r2SCAN run on LiScNiPb [F-43m] finished: C44 = 71.53 GPa, Hill-averaged Poisson ratio = 0.235, longitudinal sound speed in the polycrystalline material = 4.526 km s⁻¹, transverse sound velocity vt of the polycrystalline aggregate = 2.663 km s⁻¹, elastic Debye temperature θD = 347.0 K
MACE-MPA-0 (machine-learned potential) run on tetragonal B7N5P2 [I-4m2] (remark: doubtful: it relaxed to a cell whose proportions differ from the given one's by over 8%) finished: C44 = 198.9 GPa, Hill-averaged Poisson ratio = 0.253, empirical Vickers hardness estimate = 26.08 GPa, longitudinal sound speed in the polycrystalline material = 12.49 km s⁻¹, transverse sound velocity vt of the polycrystalline aggregate = 7.181 km s⁻¹, elastic Debye temperature θD = 1221 K
PBEsol run on tetragonal Ni2PdRuSi8 [P4/mmm] finished: C44 = 67.00 GPa, Hill-averaged Poisson ratio = 0.377, longitudinal sound speed in the polycrystalline material = 6.443 km s⁻¹, transverse sound velocity vt of the polycrystalline aggregate = 2.859 km s⁻¹, elastic Debye temperature θD = 397.8 K
HSE06 run on tetragonal AlPt2Ta [P4/mmm] finished: C44 = 137.2 GPa
PBEsol run on tetragonal InHg2AgTe4 [I-42m] finished: C44 = 20.46 GPa, Hill-averaged Poisson ratio = 0.352, longitudinal sound speed in the polycrystalline material = 2.988 km s⁻¹, transverse sound velocity vt of the polycrystalline aggregate = 1.429 km s⁻¹, elastic Debye temperature θD = 148.0 K
PET-OMat-S (machine-learned potential) run on KCu2As2 [I4/mmm] finished: C44 = 21.95 GPa, Hill-averaged Poisson ratio = 0.302, longitudinal sound speed in the polycrystalline material = 4.093 km s⁻¹, transverse sound velocity vt of the polycrystalline aggregate = 2.180 km s⁻¹, elastic Debye temperature θD = 270.7 K
SevenNet-0 (machine-learned potential) run on Ca4As2BrI [R-3m] finished: C44 = 9.27 GPa, Hill-averaged Poisson ratio = 0.321, longitudinal sound speed in the polycrystalline material = 3.727 km s⁻¹, transverse sound velocity vt of the polycrystalline aggregate = 1.913 km s⁻¹, elastic Debye temperature θD = 204.6 K
PET-OMAD-S (machine-learned potential) run on rhombohedral Al3WHf2 [R-3m] finished: C44 = 95.29 GPa, Hill-averaged Poisson ratio = 0.250, longitudinal sound speed in the polycrystalline material = 5.020 km s⁻¹, transverse sound velocity vt of the polycrystalline aggregate = 2.898 km s⁻¹, elastic Debye temperature θD = 371.5 K
rVV10 run on hexagonal MoHfS2Te2 [P-6m2] finished: C44 = 8.82 GPa, Hill-averaged Poisson ratio = 0.289
SevenNet-0 (machine-learned potential) run on rhombohedral Al3CoTi2 [R-3m] finished: C44 = 51.91 GPa, Hill-averaged Poisson ratio = 0.331, longitudinal sound speed in the polycrystalline material = 6.728 km s⁻¹, transverse sound velocity vt of the polycrystalline aggregate = 3.380 km s⁻¹, elastic Debye temperature θD = 458.5 K
PET-OMat-S (machine-learned potential) run on rhombohedral NiPt3Ti4Ge4 [R3m] finished: C44 = 56.69 GPa, Hill-averaged Poisson ratio = 0.317, longitudinal sound speed in the polycrystalline material = 5.057 km s⁻¹, transverse sound velocity vt of the polycrystalline aggregate = 2.618 km s⁻¹, elastic Debye temperature θD = 337.6 K
PET-MAD-S 1.6+D3(BJ) (machine-learned potential) run on rhombohedral SbGaF6 [R-3] finished: C44 = 42.23 GPa, Hill-averaged Poisson ratio = 0.161, longitudinal sound speed in the polycrystalline material = 3.506 km s⁻¹, transverse sound velocity vt of the polycrystalline aggregate = 2.229 km s⁻¹, elastic Debye temperature θD = 305.4 K
MACE-MPA-0 (machine-learned potential) run on FeCr2SnO6 [R3] finished: C44 = 75.07 GPa, Hill-averaged Poisson ratio = 0.327, longitudinal sound speed in the polycrystalline material = 7.004 km s⁻¹, transverse sound velocity vt of the polycrystalline aggregate = 3.553 km s⁻¹, elastic Debye temperature θD = 530.5 K
HSE06 run on cubic Sn2Pd [Fm-3m] finished: C44 = 23.51 GPa, Hill-averaged Poisson ratio = 0.378, longitudinal sound speed in the polycrystalline material = 3.810 km s⁻¹, transverse sound velocity vt of the polycrystalline aggregate = 1.688 km s⁻¹, elastic Debye temperature θD = 200.8 K; vs measured: Sn2Pd (tetragonal, I41/acd): Debye temperature = 172.2 K (calorimetric, low-temperature heat capacity)
SevenNet-0 (machine-learned potential) run on hexagonal Ag3Pd2Mg3 [P-62m] finished: C44 = 21.92 GPa, Hill-averaged Poisson ratio = 0.358, longitudinal sound speed in the polycrystalline material = 3.892 km s⁻¹, transverse sound velocity vt of the polycrystalline aggregate = 1.830 km s⁻¹, elastic Debye temperature θD = 234.4 K
PET-OMat-S (machine-learned potential) run on Nb2IrCo3 [R-3m] finished: C44 = 115.5 GPa, Hill-averaged Poisson ratio = 0.295, longitudinal sound speed in the polycrystalline material = 5.766 km s⁻¹, transverse sound velocity vt of the polycrystalline aggregate = 3.110 km s⁻¹, elastic Debye temperature θD = 433.2 K
PET-OMat-S (machine-learned potential) run on tetragonal Al2CuZr2 [P4/mbm] (remark: doubtful: the cell is unstable against strain in DFT) finished: C44 = 103.0 GPa, Hill-averaged Poisson ratio = 0.281
MACE-MPA-0 (machine-learned potential) run on tetragonal Au5V [P4/mmm] (remark: not the ground state) finished: C44 = 30.01 GPa, Hill-averaged Poisson ratio = 0.402, longitudinal sound speed in the polycrystalline material = 3.196 km s⁻¹, transverse sound velocity vt of the polycrystalline aggregate = 1.296 km s⁻¹, elastic Debye temperature θD = 168.9 K
HSE06 run on cubic InCoNiSc [F-43m] finished: C44 = 85.27 GPa, maximum local spin moment = 1.739 Bohr magnetons, Hill-averaged Poisson ratio = 0.240, longitudinal sound speed in the polycrystalline material = 5.264 km s⁻¹, transverse sound velocity vt of the polycrystalline aggregate = 3.077 km s⁻¹, elastic Debye temperature θD = 406.3 K
MACE-MPA-0 (machine-learned potential) run on MgZnPb2As4 [I-4] finished: C44 = 16.84 GPa, Hill-averaged Poisson ratio = 0.380, longitudinal sound speed in the polycrystalline material = 3.398 km s⁻¹, transverse sound velocity vt of the polycrystalline aggregate = 1.497 km s⁻¹, elastic Debye temperature θD = 164.8 K
HSE06 run on cubic InCo2Ta [Fm-3m] finished: C44 = 130.9 GPa, maximum local spin moment = 1.561 Bohr magnetons, Hill-averaged Poisson ratio = 0.235, longitudinal sound speed in the polycrystalline material = 4.979 km s⁻¹, transverse sound velocity vt of the polycrystalline aggregate = 2.930 km s⁻¹, elastic Debye temperature θD = 394.4 K
PET-OMAD-S (machine-learned potential) run on tetragonal Ti2VHfN4 [I4/mmm] (remark: not the ground state) finished: C44 = 107.8 GPa, Hill-averaged Poisson ratio = 0.263, longitudinal sound speed in the polycrystalline material = 7.503 km s⁻¹, transverse sound velocity vt of the polycrystalline aggregate = 4.255 km s⁻¹, elastic Debye temperature θD = 661.1 K
MACE-MPA-0 (machine-learned potential) run on tetragonal IrSr2H5 [I4mm] finished: C44 = 22.20 GPa, Hill-averaged Poisson ratio = 0.277, longitudinal sound speed in the polycrystalline material = 3.868 km s⁻¹, transverse sound velocity vt of the polycrystalline aggregate = 2.149 km s⁻¹, elastic Debye temperature θD = 295.1 K
PET-OMAD-S (machine-learned potential) run on hexagonal PdPtZr2Ge2 [P-6m2] finished: C44 = 57.63 GPa, Hill-averaged Poisson ratio = 0.341, longitudinal sound speed in the polycrystalline material = 4.547 km s⁻¹, transverse sound velocity vt of the polycrystalline aggregate = 2.234 km s⁻¹, elastic Debye temperature θD = 291.1 K